DFT results

We ran AM05 on Sb3In2 (P-3m1, trigonal) and found that its calculated E_gap is 0.00 eV.
When the δ-SnAu (10-10) surface (film thickness 15.0 Å) is calculated with PBEsol, the avg. NN distance r_NN is 2.788 Å, the vertical distance between the film's topmost and bottommost nuclei is 13.33 Å and the shortest interatomic contact is 2.749 Å.
When the (010) surface of Zr4CN3 (C2/m) (8.0 Å film) is calculated with PBE, the electronic density of states near the Fermi level (within about 0.2 eV) is 0.557 states/eV per atom.
When rock-salt ZnO is calculated with RPBE, the Γ-point frequency of the computational cell's topmost phonon branch is 445.5 cm-1.
We ran PBEsol on the (11-20) surface of NbGeCSi (P3m1) (3.7 Å film) (remark: doubtful) and found that its electronic density of states near the Fermi level (within about 0.2 eV) is 0.583 states/eV per atom.
When a 2D sheet of HfS2 (P6_3/mmc, hexagonal) (number of layers: 2) is calculated with rev-vdW-DF2, the conduction band minimum below the vacuum level is 6.10 eV.
When the SnFe3 (110) surface (Fm-3m, cubic) (film thickness 6.3 Å) is calculated with LDA, the E_vac − E_F is 4.61 eV.
When the CuLaOSe (100) surface (P4/nmm, tetragonal) (film thickness 8.0 Å) is calculated with PBE, the conduction band minimum below the vacuum level is 2.02 eV.
When zinc on the manganese site in MnNaAs (P4/nmm, tetragonal) (sublattice concentration 1/8) is calculated with LDA+U, the cell spin magnetic moment is 5.001 μ_B and the largest atomic spin magnetic moment is 4.293 μ_B.
As measured, GeSe (orthorhombic (GeS-type, Pnma)) has an ionisation energy of 5.47 eV (photoemission). When a 2D sheet of alpha-GeSe (Pnma, orthorhombic) (number of layers: 2) is calculated with rSCAN, the ionisation energy is 4.81 eV.
We ran PBEsol on the LuCsS2 (11-20) surface (R-3m, rhombohedral) (film thickness 8.1 Å) and found that its conduction band minimum below the vacuum level is 1.55 eV.
We ran revPBE+D3(BJ) on a neutral nitrogen vacancy (next to 2 Al and 2 In) in AlIn2N3 (Cmc2_1, orthorhombic) (24-atom cell, chemical potentials of the pure elements) (remark: doubtful: it includes the strain energy of another functional's geometry) and found that its E_f is 3.46 eV.
We ran PET-MAD-S 1.6+D3(BJ) (machine-learned potential) on Hg8CdZnS10 (C222, orthorhombic) and found that its volume per atom is 24.9 Å³/atom.
We ran HSE06 on the Ge3Si (11-20) surface (P3m1, trigonal) (6.0-Å-thick slab passivated with hydrogen) and found that its conduction band minimum below the vacuum level is 2.85 eV.
When a (110) film of TaTiRu2 (about 9 Å thick, with Al for the outermost Ru) is calculated with PBE, the E_vac − E_F is 4.38 eV.
When Ga2AlP3 (Cmc2_1, orthorhombic) is calculated with LDA (remark: doubtful: it includes the strain energy of another functional's geometry), the energy of mixing ΔE_mix (reference states: GaP and AlP, both in space group P63mc) is 2.465 meV per atom.